Formula; Space group; Case; Method; Remark; Result; measured
rutile-type O2Si(101) surface; -; 6.8 Å film; PBE+D4; -; electron affinity 2.69 eV; O2Si (phase not stated): electron affinity 0.9 eV
Sb2Se3; -; sheet; PBE; -; electron affinity 4.82 eV; -
TiPdGe; P-62m; (10-10) surface, 9.6 Å film; PBEsol; -; density of states within about 0.2 eV of the Fermi level 0.888 states/eV per atom; -
3R-MoSe2; -; 2D form, 2 layers; LDA; doubtful; ionization energy 5.31 eV; -
I6PtRb2; Fm-3m; -; HSE06@PBE; -; calculated band gap 0.96 eV; optical gap 1.33 eV (powder)
ordered Cd0.5Zn0.5Se; P63mc; Br(Se) center (next to 1 Cd and 3 Zn), under -1.5% of biaxial strain in the (0001) plane (on the ordered crystal's own axes), 1 in 16; PBEsol; -; "calculated widest gap near the Fermi level 0.441 eV; calculated gap between filled and empty levels 0.000 eV"; undoped Cd0.5Zn0.5Se (alloy, F-43m): band gap 2.1 eV (experimental value quoted from Adachi's 2009 compilation)
ordered W0.5Mo0.5(001) surface; Imma; 8.9 Å film; PBE; -; work function 4.67 eV; -
AgNO2; Imm2; V(N)^{×} center, 32-atom cell; r²SCAN+D3(BJ); -; "mean outward shift of the defect site's first shell of neighbours -0.579 Å; largest shift of a host atom 0.920 Å"; -